{"formula": "SrMoPO2", "sg": "P4/mmm", "xc": "optB88-vdW", "remark": "doubtful: it includes the strain energy of another functional's geometry", "formation enthalpy [eV atom⁻¹]": -1.80}
{"formula": "AlB2-type TaB2", "xc": "DFT-PBEsol", "remark": "doubtful", "G_VRH [GPa]": 212.8, "VRH-averaged elastic modulus E [GPa]": 522.6, "elastic stiffness constant C13 [GPa]": 212.7, "Poisson's ratio (Hill)": 0.228, "longitudinal wave velocity of the polycrystalline aggregate [km s⁻¹]": 6.980, "speed of sound (shear waves, polycrystal) [km s⁻¹]": 4.145, "lab value": "shear modulus = 228 GPa (powder), Young's modulus = 551 GPa"}
{"formula": "MnFe2Al", "sg": "P4/mmm", "xc": "PBEsol+DMFT", "maximum dynamically screened moment of a d shell in the paramagnetic state [μ_B]": 2.339, "max. instantaneous d moment [μ_B]": 2.849}
{"formula": "PbMgLa2O5", "sg": "Immm", "xc": "DFT-HSE06", "calculated VBM–CBM gap [eV]": 2.83}
{"formula": "Hf2Co3Ni4", "sg": "C2/m", "xc": "DFT (LDA)", "total magnetic moment per atom [μB/atom]": 0.25}
{"formula": "GeS2", "sg": "Ibam", "xc": "vdW-DF-cx", "hole effective mass (harmonic mean over directions) [mₑ]": 1.975}
{"formula": "Nb3TiC2Ge2", "sg": "P3m1", "xc": "DFT-PBEsol", "electronic density of states near the Fermi level (within about 0.2 eV) [states/eV per atom]": 0.477, "G_VRH [GPa]": 92.64, "VRH-averaged elastic modulus E [GPa]": 239.8, "elastic stiffness constant C11 [GPa]": 274.7, "elastic stiffness constant C12 [GPa]": 137.7, "elastic stiffness constant C13 [GPa]": 162.0}
{"formula": "Cs4HClBr2", "sg": "P2/m", "xc": "r²SCAN-L", "atomic volume [Å³/atom]": 42.7}
{"formula": "Y2AuPd3", "sg": "P4mm", "case": "uniaxial strain ε = +1.5% along [100]", "xc": "r²SCAN+SOC", "remark": "doubtful", "electronic density of states near the Fermi level (within about 0.2 eV) [states/eV per atom]": 0.402}
{"formula": "Al2NP", "sg": "Pmma", "xc": "PET-MAD-S 1.6+D3(BJ) (machine-learned potential)", "lowest optical-branch frequency at the BZ center (negative for an imaginary mode) [cm^-1]": -353.0}
{"formula": "SrMn2Al9", "sg": "P6/mmm", "xc": "DFT-PBEsol", "electronic density of states near the Fermi level (within about 0.4 eV) [states/eV per atom]": 0.486, "degree of spin polarisation around EF [%]": -23.15, "highest spin magnetic moment among all atomic sites [μ_B]": 1.283}
{"formula": "ordered GeS0.25Se0.5Te0.25", "sg": "P2/m", "xc": "DFT-r2SCAN", "formation enthalpy [eV atom⁻¹]": -0.07}